Simulation summary

We ran DFT-r2SCAN on SrPd5 [P6/mmm] and found that its volume is 18.7 Å³/atom. In the lab, it shows a volume of 18.37 Å³/atom (diffraction).
When trigonal sodium hexafluoroplumbate (Na2PbF6) [P-31m, No. 162] is calculated with DFT-r2SCAN, the volume is 14.2 Å³/atom.
We ran DFT-r2SCAN on monoclinic Na2TaNbO6 [P21/c, No. 14] and found that its volume is 11.7 Å³/atom.
We ran r²SCAN+rVV10 on orthorhombic P4O7S [Pmn21, No. 31] and found that its volume is 13.9 Å³/atom.